Calculated properties

Within PBE, InGaPAs (space group I212121) is found to have a cell volume per atom of 25 Å³ per atom.
In₄O₄TeSe (space group Cmmm) was studied in PBE, where its DOS within ~0.2 eV of EF equals 0.215 states/eV per atom.
Within PBEsol0, wurtzite HgTe (space group P63mc) (on the lattice of CdTe) (remark: doubtful: the k-mesh, or the interpolation on it, may be too coarse) is found to have a calculated minimum direct band gap of 0.597 eV. Experiment gives unstrained HgTe (F-43m) a band gap of 0 eV (a semimetal, at an unstated temperature).
Within EAM (force field), TiTaAl6 (space group Cmmm) (-1.5% biaxial strain in the (001) plane) (remark: doubtful: it relaxed to a cell whose proportions differ from the given one's by over 8%) is found to have a cell volume per atom of 17 Å³ per atom.
Within PBEsol, barium dichloride (BaCl₂) (space group Pnma) (-2.25% (100) biaxial strain, out-of-plane dimension fixed) (remark: without LO-TO splitting) is found to have a highest optical phonon frequency at Γ of 221 cm⁻¹.
Mn₂Sr₃SbO₈ (space group Pmm2) was studied in r²SCAN, where its net magnetic moment μ equals 0.5 μB/atom.
SnHfSe₄ (space group Pmn2₁) (under 20 GPa) was studied in PBE, where its cell volume per atom equals 21 Å³ per atom.
Within WC, TaHgO₃ (space group Pm-3m) is found to have a calculated energy band gap of 0.0 eV.
HfGeSi₂O₈ (space group Pm) ((010) plane strained biaxially by +1.5%) was studied in optB86b-vdW, where its harmonic mean of the directional hole effective masses equals 1.713 m_e.
Within GW (G₀W₀@PBE), HfZrO₄ (space group I-4m2) is found to have a calculated energy band gap of 5.9 eV.
Within r²SCAN, BST 50/50 (BaSrTi₂O₆) (space group P4mm) is found to have a calculated energy band gap of 2.2 eV. Experimentally, Ba0.5Sr0.5TiO3 (alloy, Pm-3m) has an optical gap of 3.96 eV (film).
Ta2VNbO10 (space group Amm2) (at 20 GPa) was studied in MACE-MPA-0 (machine-learned potential), where its cell volume per atom equals 14 Å³ per atom.
Within r²SCAN, Ag2AlGaS4 (space group I-4) is found to have a ΔHf of -0.8 eV per atom.
AuAlSSe (space group Cc) was studied in PBE, where its cell volume per atom equals 24 Å³ per atom.
Cd₂SSe (space group R3m) (ordered R3m structure with 50% unlike-atom pairs) was studied in PBE, where its E_rel (reference: R3m ordering, 25% unlike pairs) equals 0.278 meV per atom.
ilmenite-type lithium metatantalate (space group R-3) was studied in HSE06@PBE, where its calculated energy band gap equals 6.3 eV. When LiTaO3 (R3c) is measured, the band gap is 4.7 eV.